Simulation summary

Formula & Space group & Theory & Calculated band gap in the presence of spin-orbit coupling [eV] & observed \\
\hline
Ca2Au4Al5 & Fmmm & DFT-r2SCAN & 0.00 & - \\
La5Sn3P & P6_3/mcm, #193 & DFT-HSE06 & 0.00 & - \\
VNi7Sb2As2 & I4/mmm, #139 & DFT-r2SCAN & 0.00 & - \\
Re2SbO6 & C2/c, #15 & DFT-HSE06 & 0.00 & - \\
Na4Pu3ZrS8 & R-3m, #166 & DFT-r2SCAN & 0.00 & - \\
Hf6CrSn2 & P-62m, #189 & DFT-r2SCAN & 0.00 & - \\
La8Po3O8Se & P4/mmm, #123 & DFT-r2SCAN & 1.39 & - \\
Cs3Np3SnSe8 & R-3m, #166 & r2SCAN+rVV10 & 0.00 & - \\
Zn8Se7S & F-43m, #216 & DFT-HSE06 & 2.34 & - \\
Ni2PTe2 & P6_3/mmc, #194 & DFT-HSE06 & 0.00 & - \\
CaHfSb2 & R3m & r2SCAN+rVV10 & 0.00 & - \\
Cu11Sb3 & Amm2 & DFT-r2SCAN & 0.00 & - \\
Y2Pt2Al & C2/c, #15 & DFT-r2SCAN & 0.00 & - \\
PaRh2Pt & P4/mmm, #123 & DFT-r2SCAN & 0.00 & - \\
Pd8InBi2 & Immm, #71 & DFT-r2SCAN & 0.00 & - \\
Hf3TaRu2 & P4/mmm, #123 & DFT-r2SCAN & 0.00 & - \\
YAu3Zn3 & R-3, #148 & DFT-r2SCAN & 0.00 & - \\
Cs4AlSbCl12 & P4/mmm, #123 & DFT-HSE06 & 1.80 & - \\
YRhSb2 & P4/nmm, #129 & DFT-r2SCAN & 0.00 & - \\
CsHg & P-1, #2 & DFT-r2SCAN & 0.00 & - \\
La4Ir7Ge6 & Im-3m, #229 & DFT-r2SCAN & 0.00 & - \\
La2MgIr5B2 & P4/mbm, #127 & DFT-r2SCAN & 0.00 & - \\
Ca4Bi6O13 & Amm2, #38 & DFT-HSE06 & 2.79 & band gap 2.82 eV (powder, diffuse reflectance) \\
MgHfPt2Sb2 & I-42d, #122 & DFT-r2SCAN & 0.00 & - \\
V6IrAl & Pm-3, #200 & DFT-r2SCAN & 0.00 & - \\
VSn & I4/mmm, #139 & DFT-r2SCAN & 0.00 & - \\
UCo3 & R-3m, #166 & DFT-r2SCAN & 0.00 & - \\
Zr2CuAu & P4mm, #99 & DFT-r2SCAN & 0.00 & - \\
Hf2ZnB2 & Cmmm & DFT-r2SCAN & 0.00 & - \\
Pd2Te3 & R-3, #148 & DFT-r2SCAN & 0.00 & - \\
CePuI4 & Imma, #74 & r2SCAN+U & 0.00 & - \\
Y6GeAs2Te3 & C2/m, #12 & r2SCAN+rVV10 & 0.00 & - \\